Calculated properties

compound & space group & system & method & remark & result & lab value \\
\hline
BeO & P42/mnm & (100) surface & HSE06, as a correction to r²SCAN+rVV10 & - & ionisation energy by HSE06 8.25 eV; electron affinity by HSE06 at the most stable face -0.87 eV & BeO (P63mc): electron affinity 1.5 eV \\
Cs2NaRhF6 & Fm-3m & (111) surface & HSE06, as a correction to r²SCAN+rVV10 & about 1.7 eV more on a face of like energy & ionisation energy by HSE06 5.50 eV; electron affinity by HSE06 1.07 eV & - \\
β-trilithium arsenate (010) surface & - & - & HSE06, as a correction to r²SCAN+rVV10 & - & ionisation energy by HSE06 7.71 eV; electron affinity by HSE06 at the most stable face 1.16 eV & - \\
MnTiO3 & R3c & (11-20) surface & HSE06, as a correction to r²SCAN+U+rVV10 & - & ionisation energy by HSE06 6.25 eV; electron affinity by HSE06 at the most stable face 2.97 eV & - \\
cadmium diphosphide (010) surface & Pna2$_{1}$ & - & HSE06, as a correction to r²SCAN+rVV10 & from the mean of two unlike faces & ionisation energy by HSE06 5.63 eV; electron affinity by HSE06 3.51 eV & - \\
tin(IV) sulfide (001) surface & P4$_{2}$/nmc & - & HSE06, as a correction to r²SCAN+rVV10 & - & ionisation energy by HSE06 6.78 eV; electron affinity by HSE06 4.69 eV & SnS2 (2H polytype, hexagonal layered, P-3m1): ionisation energy 6.44 eV (single crystal, (001) face, 300 K, XPS valence band and secondary electron cut-off), electron affinity 4.16 eV (single crystal, (001) face, 300 K, IPES and XPS secondary electron cut-off) \\